DFT results

| Formula | Symmetry | System | Method | Remark | Result | experimental value |
|---|---|---|---|---|---|---|
| InGa3Sb4 | No. 160 | Sn atom occupying a Ga lattice site (site 2 of 3), on 1 of 12 sublattice sites | revPBE+D3(BJ) | doubtful: it includes the strain energy of another functional's geometry | substitution energy 0.6 eV | - |
| B2 FeTi | - | - | PET-OMat-S (machine-learned potential) | - | shear modulus (Hill average) 93.75 GPa; Young's modulus (Hill average) 240.3 GPa; elastic constant C11 347.1 GPa; elastic constant C12 101.3 GPa; elastic constant C44 78.11 GPa; Poisson's ratio (Hill average) 0.281 | C11 = 310 GPa (B2 (CsCl type), ultrasonic resonance and velocity), C12 = 86 GPa (B2 (CsCl type), ultrasonic resonance and velocity), C44 = 74.9 GPa (B2 (CsCl type), ultrasonic resonance and velocity) |
| Mg2Zn4S5Se | P3m1 | As substituting for S (site 5 of 5), 1 in 15 | DFT (PBE) | - | lattice constant a 3.935 Å; lattice constant c 19.61 Å; mean distance from the doped site to its 4 nearest neighbours 2.538 Å; change in volume per atom 1.102 % | - |
| ZrSiSe | P4/nmm | - | WC | doubtful: it includes the strain energy of another functional's geometry | energy of formation -1.2 eV/atom | - |
| PdNiB | Pmn21 | (100) surface, 7.7 Å film | DFT (PBE) | - | work function 5.0 eV | - |
| AlNbAs2Br2 | Pm | sheet, 1 layer | PBE+D3(BJ) | doubtful | ionization energy 5.3 eV | - |
| Ta2MoC3 | No. 12 | - | DFT-LDA | - | density of states within about 0.4 eV of the Fermi level 0.392 states/eV per atom | - |
| MgZn2O3 | No. 119 | with -2.4% equibiaxial strain applied parallel to (001) | PBE+rVV10L | - | calculated widest gap near the Fermi level 1.376 eV; calculated gap between filled and empty levels 1.376 eV | MgZn2O3 (alloy, P63mc): band gap = 3.99 eV (film, optical transmission) |